DFT results

At the r2SCAN+SOC level, a (010)-oriented Rh<sub>5</sub>Sn surface in Cmmm (11.6 Å film) shows a calculated VBM–CBM gap of 0.00 eV. According to DSH, ordered Mg<sub>0.5</sub>Cd<sub>0.5</sub>S in Cm has a calculated VBM–CBM gap of 3.78 eV. At the HSEsol level, WFePt<sub>2</sub> in P4/mmm shows a calculated VBM–CBM gap of 0.00 eV. According to HSE06, a (010)-oriented Rb<sub>2</sub>AgNbS<sub>4</sub> surface in Fddd (13.5 Å film) has a calculated VBM–CBM gap of 2.67 eV. According to HSE06, a (0001)-oriented MgNi<sub>2</sub>Cu<sub>3</sub> surface in R-3m (6.3 Å film) has a calculated VBM–CBM gap of 0.00 eV. At the HSE06 level, a (10-10)-oriented TiPdAl surface in P6<sub>3</sub>/mmc (15.4 Å film) shows a calculated VBM–CBM gap of 0.00 eV. According to vdW-DF-cx, AgZn<sub>4</sub> in C2/m has a calculated VBM–CBM gap of 0.00 eV. At the HSE06 level, a (11-20)-oriented GaBNP surface in P3m1 (4.8 Å film) shows a calculated VBM–CBM gap of 2.09 eV. According to WC, NdScGe in I4/mmm has a calculated VBM–CBM gap of 0.00 eV. At the HSE06 level, Ce<sub>2</sub>Fe<sub>2</sub>O<sub>3</sub>S<sub>2</sub> in I4/mmm (remark: doubtful) shows a calculated VBM–CBM gap of 0.00 eV. According to PBEsol, Co<sub>3</sub>RhCu<sub>4</sub>Al<sub>8</sub> in Imm2 has a calculated VBM–CBM gap of 0.00 eV. At the GAM level, a (101)-oriented Ag<sub>2</sub>HgI<sub>4</sub> surface in I-42m (17.0 Å film) shows a calculated VBM–CBM gap of 1.70 eV. Measurements on Ag2HgI4 (I-4) find a band gap of 2.45 eV (nanostructure, diffuse reflectance).